DFT results

HfTi₂N₄ in Cmcm, #63, temperature: 1600 by PET-MAD corrected by r²SCAN, by classical dynamics → linear thermal expansivity α averaged over 300–1600 K in molecular dynamics with a DFT-corrected ML force field 10.8 10⁻⁶/K
Hf3AlN in Cmcm, (130) surface by RPBE → E_ads(N) from RPBE -2.45 eV
Zn₃In₂S₆ in P3m1, #156 by an optimally tuned hybrid with spin-orbit coupling → theoretical band gap 1.1 eV; vs observed: band gap = 2.74 eV (powder, diffuse reflectance)
ZrOTe in P4/nmm, #129, (001) face by HSE06, as a correction to r²SCAN+rVV10 → HSE06 depth of the valence band maximum below the vacuum level 5.43 eV, E_vac − E_C (HSE06) 4.26 eV
MgZn2Te3 in Cc by QSGW with the vertex → vertex-corrected QSGW band gap 3.13 eV, smallest direct gap in vertex-corrected quasiparticle self-consistent GW 3.13 eV
zinc-blende ZnS in F-43m, (210) surface by r2SCAN (remark: on (210), nearest to S and Zn) → ΔE‡_diss from H₂(g) (r²SCAN) 0 eV, activation barrier E_a for H₂(ads) dissociation calculated with the r2SCAN functional 0.10 eV, transition-state energy E_TS for dissociative adsorption of H₂ (r²SCAN) 0.00 eV
Ba4O3 in Pm-3m, (100) surface by r2SCAN (remark: on the BaO side of (100), N next to Ba, H to O) → r2SCAN dissociative adsorption energy of NH₃ (adjacent fragments) -0.51 eV
Bi4RhGe5O18 in P1 by r2SCAN → mass per unit volume 6.42 g/cm³, signed distance to the hull of all other phases (positive above) 97 meV atom⁻¹, energy of cohesion 4.52 eV/atom
NdTl in Pm-3m, no spin by r2SCAN → heat of formation -0.5 eV/atom
Pd5TlAs in P4/mmm by RPBE (remark: +2.04 eV on another face) → E_ads(O) from RPBE 1.691 eV
PtSe in P42/mmc, (101) surface by r2SCAN → adsorption energy of the undissociated CO₂ molecule with the r²SCAN meta-GGA -0.28 eV
B2 TiCo in Pm-3m by r2SCAN → elastic shear modulus 90 GPa, Young's modulus 226 GPa; vs observed: shear modulus = 54 GPa, Young's modulus = 143 GPa
AgScTe₂ in P3̄m1, #164 by HSE06 → theoretical min. direct gap 1.68 eV, theoretical band gap with SOC 0.54 eV
Cs₂HfF₆ in P3̄m1, #164 by HSE06 → theoretical min. direct gap 9.58 eV
Nb5Ge3C in P63/mcm, (21-32) surface by r2SCAN → vacuum work function 4.2 eV
Mg3Zr3N in Fd-3m by r²SCAN+rVV10 → heat of formation -0.5 eV/atom
NpZnGe₂ in P4/mmm, #123 by r2SCAN → heat of formation -0.3 eV/atom
Y₆Bi₁₇VO₃₆ in P1, #1 by r2SCAN (remark: the magnetic order is undecided) → largest local moment 1.49 μ_B, saturation magnetisation μ_0M_s 0.02 T, lowest energy among non-FM spin configurations, referenced to FM 0.0 meV per magnetic atom
CaNiF₅ in C2/c, #15 by r2SCAN → elongation of the equilibrium crystal shape 1.05, flatness of the Wulff construction 1.19, area-weighted mean surface energy from the Wulff construction 0.522 J/m², formation energy E_f of 5 nm NPs -2.841 eV/atom, Wulff shape sphericity Ψ 0.87
SrSc2O in R-3m, (10-14) surface by r2SCAN → vacuum work function 2.7 eV
Pd₄Au₃Al in I4/mmm, #139, (001) face by r2SCAN → surface energy 1.5 J/m²
ordered Ta₀.₁₂₅Nb₀.₈₇₅SiO₄ in I4̄2m, #121 by r2SCAN → compression modulus 220 GPa
wurtzite InP by r2SCAN → average volume per atom 26 Å3/atom; vs observed: InP (F-43m): volume = 25.41 Å³/atom (diffraction)
CePd₇Au₄ in P1̄, #2, (101) face by r2SCAN → surface energy 1.2 J/m²